Calculated properties

Q: What does GGA-PBEsol give for NbV2TiO8 (space group Pmmm) (under 10 GPa)?
A: The longest V bond length in the first coordination shell is 1.943 angstrom and the ΔV/V is -3.845 %.

Task: estimate the r2SCAN+rVV10 result for W2Mo2Se7Te (space group Cm) (-0.75% biaxial strain in the (100) plane).
Answer: lattice parameter along the a axis 27.32 angstrom, unit-cell parameter b 3.308 angstrom, unit-cell parameter c 5.723 angstrom, density 8.140 g cm⁻³, mean nearest-neighbour distance 2.538 angstrom and minimum first-shell distance around Se 2.516 angstrom

Task: estimate the vdW-DF-C09 result for a sheet of ZnI2.
Answer: conduction band minimum below the vacuum level 2.73 eV

Q: What does r²SCAN give for Sr3AsBi (space group Pm-3m) (at 3 GPa)?
A: The atomic volume is 36.9 Å³/atom.

Task: estimate the HSE06@PBE result for Ga4TeSe2S (space group Cm) (-2.4% biaxial strain parallel to (001)).
Answer: calculated Eg 0.79 eV

Q: What does rev-vdW-DF2 give for Cu2BeSiC2 (space group P-6m2)?
A: The heat of formation is 0.58 eV/atom.

Q: What does GGA-PBEsol give for FeSi (space group P213) (at the lattice parameters of RuSi)?
A: The average DOS within approximately ±0.2 eV of the Fermi level is 0.897 states/eV per atom, the near-EF spin polarization is -72.05 % and the largest local spin magnetic moment μ_spin is 1.149 Bohr magnetons.

Q: What does r²SCAN give for ZrMoN2 (space group P4/mmm)?
A: The density is 8.051 g cm⁻³, the mean nearest-neighbour distance is 2.227 angstrom, the lattice parameter along the a axis is 3.149 angstrom, the unit-cell parameter c is 4.476 angstrom and the mean distance d_avg of the 6 nearest atoms from the Zr site is 2.230 angstrom.

When unstrained NiSi (Pnma) is measured, the volume is 12.10 Å³/atom (diffraction).
Task: estimate the LDA result for NiSi (space group Pmmn) (+2.4% [010] uniaxial strain).
Answer: atomic volume 11.0 Å³/atom

Q: What does r²SCAN give for PdFeB2 (space group I-4m2)?
A: The average DOS within approximately ±0.2 eV of the Fermi level is 0.412 states/eV per atom, the near-EF spin polarization is 5.39 % and the largest local spin magnetic moment μ_spin is 1.515 Bohr magnetons.

Q: What does PET-OMat-S (machine-learned potential) give for Sr6Li2SbAsO12 (space group R-3) (-0.8% biaxial strain parallel to (11-20))?
A: The atomic volume is 13.9 Å³/atom.

Q: What does GGA-PBEsol give for GeSi2O6 (space group C222) (+1% uniaxial strain along [001])?
A: The lattice parameter along the a axis is 5.124 angstrom, the unit-cell parameter b is 9.000 angstrom, the unit-cell parameter c is 5.723 angstrom, the density is 2.828 g cm⁻³, the mean nearest-neighbour distance is 1.631 angstrom and the minimum first-shell distance around O is 1.615 angstrom.

Q: What does HSE06@PBE give for SrK2H2Br2 (space group P4/mmm) (under 8 GPa)?
A: The calculated Eg is 3.73 eV.

Task: estimate the HSE06@PBE result for a sheet of Mo3S4Se2 (+0.5% biaxial strain in its plane).
Answer: calculated minimum direct band gap 2.313 eV

Task: estimate the GGA-PBE result for Nb2GeAs (space group P63/mmc) (remark: doubtful: it includes the strain energy of another functional's geometry).
Answer: heat of formation -0.35 eV/atom

Task: estimate the MACE-MPA-0 (machine-learned potential) result for PtZrSi (space group Pnma) (-1.5% biaxial strain parallel to (001)).
Answer: frequency of the lowest Γ-point optical mode (negative values denote imaginary frequencies) 85.40 cm⁻¹

When TiBaO3 (P4mm) is measured, the band gap is 3.3 eV (tetragonal).
Task: estimate the r²SCAN result for tetragonal perovskite TiBaO3.
Answer: calculated Eg 2.39 eV

Measurements on unstrained NbRu (P4/mmm) find a = 3.053, c = 3.408 Å (diffraction).
Task: estimate the GGA-PBEsol result for NbRu (space group P4/mmm) (-2.4% uniaxial strain along [110]).
Answer: lattice parameter along the a axis 3.009 angstrom, unit-cell parameter c 3.395 angstrom, density 10.48 g cm⁻³, mean nearest-neighbour distance 2.692 angstrom, minimum first-shell distance around Ru 2.692 angstrom and longest Ru bond length in the first coordination shell 3.395 angstrom

Q: What does SCAN give for InAlO3 (space group R-3c) (at the lattice parameters of ScInO3)?
A: The orientationally averaged effective hole mass (harmonic average) is 0.637 mₑ.

Q: What does GGA-PBE give for TiZrSr2O6 (space group P4/mmm) (under 3 GPa)?
A: The atomic volume is 13.2 Å³/atom.

Task: estimate the HSE06@PBE result for In2BN3 (space group P63mc).
Answer: calculated minimum direct band gap 1.384 eV

Q: What does PBE+D3(BJ) give for AgK5Se3 (space group P-62m) (+1.5% biaxial strain parallel to (0001))?
A: The E(ε) − E(0) is 2.713 meV per atom and the average in-plane stress (tensile positive) is 0.788 GPa.

Q: What does HSE06@PBE give for SnSi5Ge6 (space group C2) (+2% (010) biaxial strain, out-of-plane dimension fixed)?
A: The calculated minimum direct band gap is 1.083 eV.

Task: estimate the PET-OMAD-S (machine-learned potential) result for In4Au (space group Ccce).
Answer: frequency of the lowest Γ-point optical mode (negative values denote imaginary frequencies) 24.21 cm⁻¹